Calculated properties

Formula & Symmetry & Case & Theory & Cell volume per atom [A^3/atom] & lab value \\
\hline
Ag$_3$InAl$_2$Se$_6$ & #82 & - & HSE06 hybrid DFT & 25.9 & - \\
HfTaSi$_2$C$_4$ & #156 & - & HSE06 hybrid DFT & 12.6 & - \\
In5AlP4As2 & P3m1 & +0.8% biaxial strain in the (0001) plane & PET-MAD-S 1.6 (machine-learned potential) & 26.0 & - \\
Bi$_2$ScInO & #123 & - & r2SCAN meta-GGA & 23.6 & - \\
AgBiSnS4 & Imma & - & r2SCAN meta-GGA & 24.6 & - \\
YAlO$_3$ & #155 & - & PET-OMAD-S (machine-learned potential) & 11.3 & YAlO3 (P63/mmc): volume 12.34 Å³/atom (diffraction) \\
Nb5VIn2 & I4/mmm & - & DFT-LDA & 17.6 & - \\
InGa$_5$N$_3$As$_3$ & #156 & - & PET-MAD-S 1.6 (machine-learned potential) & 17.3 & - \\
HfAuCu & P4/nmm & - & HSE12+SOC & 16.8 & - \\
Cl6 Cu3 K2 Rb1 & C2/m & - & DFT (PBEsol) & 36.7 & - \\
KTlSeS & #46 & +1.5% uniaxial deformation along [010] & MS-PBEl & 30.4 & - \\
ordered InP$_{0.5}$Sb$_{0.5}$ & #8 & - & r2SCAN+D3(BJ) & 29.7 & - \\
Zn$_3$In$_2$O$_6$ & #160 & +1.5% isotropic strain within the (0001) plane & HSE06 hybrid DFT & 13.0 & - \\
TaAs$_2$ & #2 & - & GAM & 17.8 & - \\
ZnS & P3m1 & - & MACE-MPA-0 (machine-learned potential) & 20.2 & ZnS (4-layer polytype, P63mc): volume 19.81 Å³/atom (diffraction) \\
Sr$_2$SnO$_4$ & #64 & - & r2SCAN+D3(BJ)-ATM & 14.8 & - \\
Y$_4$LaAl$_5$ & #123 & - & PET-OMat-S (machine-learned potential) & 24.1 & - \\
VS$_2$ & #160 & - & rVV10 & 17.8 & - \\
SrPtGa2 & R-3m & - & r2SCAN meta-GGA & 22.3 & - \\
BaNi$_3$ & #166 & -2% uniaxial deformation along [0001] & r2SCAN+rVV10 & 18.6 & - \\
ordered K$_3$Au$_2$Br$_{0.5}$Cl$_{0.5}$ & #139 & - & DFT (PBEsol) & 28.9 & - \\
TiZrPtSe6 & P312 & - & DFT-LDA & 21.8 & - \\
Rb2NaRhI4Br2 & C2/m & - & r2SCAN+D3(BJ) & 36.1 & - \\
MgIn2GeO6 & R-3 & - & r2SCAN meta-GGA & 10.9 & - \\
AuAg2Sn2Sb & R-3m & - & PET-OMAD-S (machine-learned potential) & 22.6 & - \\
LiNO2 & Imm2 & - & r2SCAN meta-GGA & 9.9 & - \\
BaCaSb & #139 & - & HSE06 hybrid DFT & 38.1 & - \\
InGaP2 & Pmn21 & - & PET-MAD-S 1.6 (machine-learned potential) & 22.9 & - \\
LiAg$_3$ZrSe$_4$ & #215 & - & LDA+U & 24.1 & - \\
AgCd$_2$GaSe$_4$ & #121 & - & OFR2 & 26.2 & - \\
Ti$_4$C$_3$N & #65 & - & r2SCAN meta-GGA & 10.0 & - \\
chalcopyrite MgSiAs$_2$ & #122 & - & DFT-LDA & 22.9 & - \\